{"compound": "Mg2Y3Sn", "space_group": "P-3m1", "system": "+1.2% biaxial strain in the (0001) plane", "method": "DFT-r2SCAN", "calculated bandgap [eV]": 0.00}
{"compound": "MgV₂B₆", "space_group": "P6/mmm", "method": "PBEsol+DMFT", "highest long-lived on-site d-electron moment in the paramagnetic (PM) phase [μB]": 0.103, "largest instantaneous d-shell moment m_inst [μB]": 1.787, "mass enhancement m*/m": 1.203}
{"compound": "In2Al2PSb3", "space_group": "R3m", "method": "DFT-PBEsol", "V/N [Å³ per atom]": 29.5}
{"compound": "PbNa2GeO4", "space_group": "I222", "method": "DFT-PBEsol", "hole effective mass (harmonic mean over directions) [m_0]": 1.060}
{"compound": "BaMoSbO6", "space_group": "P312", "method": "PET-OMat-S (machine-learned potential)", "remark": "without LO-TO splitting", "highest-frequency Γ mode without LO–TO splitting [cm⁻¹]": 684}
{"compound": "Sc₂OsAg", "space_group": "P4/mmm", "method": "PBEsol+SOC", "electronic density of states near the Fermi level (within about 0.2 eV) [states/eV per atom]": 0.491}
{"compound": "Zr₃MoRu₂Si₃", "space_group": "Amm2", "system": "ε_[001] = -1%, uniaxial", "method": "DFT-r2SCAN", "lattice parameter a [Å]": 3.517, "b [Å]": 11.90, "unit cell dimension c [Å]": 6.898, "calculated density [g/cm³]": 7.550, "mean NN distance [Å]": 2.580, "d_min(Si–first shell) [Å]": 2.441}
{"compound": "ordered Si₀.₅Ge₀.₅", "space_group": "P3m1", "method": "revTPSS", "V/N [Å³ per atom]": 21.5}
{"compound": "ZrGeSi₂O₈", "space_group": "Pm", "method": "DFT-PBEsol", "hole effective mass (harmonic mean over directions) [m_0]": 1.676}
{"compound": "Mg4MnSTe4", "space_group": "I-4", "method": "B3PW91", "maximum local spin moment [μB]": 4.450}
{"compound": "Cu3InSn3Bi", "space_group": "Pmm2", "system": "at 3 GPa", "method": "DFT-PBEsol", "calculated bandgap [eV]": 0.00}
{"compound": "ordered PtS₁.₆Se₀.₄", "space_group": "P3̄m1", "system": "ε_[11̄00] = +1%, uniaxial", "method": "rev-vdW-DF2", "V/N [Å³ per atom]": 18.6}
{"compound": "Ca₄P₂HBr", "space_group": "R3̄m", "method": "DD-r2SCANH", "calculated bandgap [eV]": 2.66}
{"compound": "CoCuAuNi₂", "space_group": "P4mm", "system": "(001) in-plane biaxial strain of +0.8%", "method": "DFT-HSE06", "electronic density of states near the Fermi level (within about 0.2 eV) [states/eV per atom]": 0.261, "spin polarisation in the vicinity of the Fermi level [%]": -9.27, "maximum local spin moment [μB]": 1.960}
{"compound": "Hf₂ZrSe₄Te₂", "space_group": "P3̄m1", "system": "(0001) in-plane biaxial strain of +0.5%", "method": "DFT (LDA)", "electronic density of states near the Fermi level (within about 0.2 eV) [states/eV per atom]": 0.180}
{"compound": "CsK₂TlCl₄", "space_group": "P2/m", "system": "(010) in-plane biaxial strain of +0.5%", "method": "PBEsol0", "calculated bandgap [eV]": 5.59}
{"compound": "MnPd₅", "space_group": "Amm2", "method": "DFT-PBEsol", "magnetic moment [μ_B/atom]": 0.00}
{"compound": "β-cristobalite SiO₂", "space_group": "I4̄2d", "system": "(100) in-plane biaxial strain of +1.2%", "measured": "unstrained SiO2 (P42/mnm): optical gap = 8.75 eV (single crystal, 290 K, optical absorption threshold)", "method": "DFT-PBEsol", "calculated minimum direct energy gap [eV]": 5.704}
{"compound": "Ti3Ta2NbGe4", "space_group": "Amm2", "method": "DFT-r2SCAN", "V/N [Å³ per atom]": 16.2}
{"compound": "LaPd", "space_group": "Cmcm", "measured": "formation enthalpy = -150 kJ/mol (298 K, high temperature calorimetry)", "method": "DFT-r2SCAN", "formation energy per atom [eV per atom]": -0.85}
{"compound": "FePdNi", "space_group": "C2/m", "method": "DFT-PBEsol", "bulk modulus K [GPa]": 206}
{"compound": "NbGe₂", "space_group": "I4/mmm", "method": "DFT-PBEsol", "electronic density of states near the Fermi level (within about 0.2 eV) [states/eV per atom]": 0.307, "Fermi velocity averaged over the Fermi surface [10⁵ m/s]": 6.935}
{"compound": "ScInO3", "space_group": "P63/mmc", "method": "MACE-MPA-0 (machine-learned potential)", "formation energy per atom [eV per atom]": -2.66}
{"compound": "Al₆Si₅", "space_group": "R3̄c", "system": "keeping the Al₆Ge₅ lattice", "method": "MACE-MPA-0 (machine-learned potential)", "C44 [GPa]": 19.66, "isotropic Poisson ratio (VRH)": 0.322, "aggregate compressional wave velocity V_P [km/s]": 6.245, "speed of sound (shear waves, polycrystal) [km/s]": 3.202, "Debye temperature from elastic constants [K]": 388.9}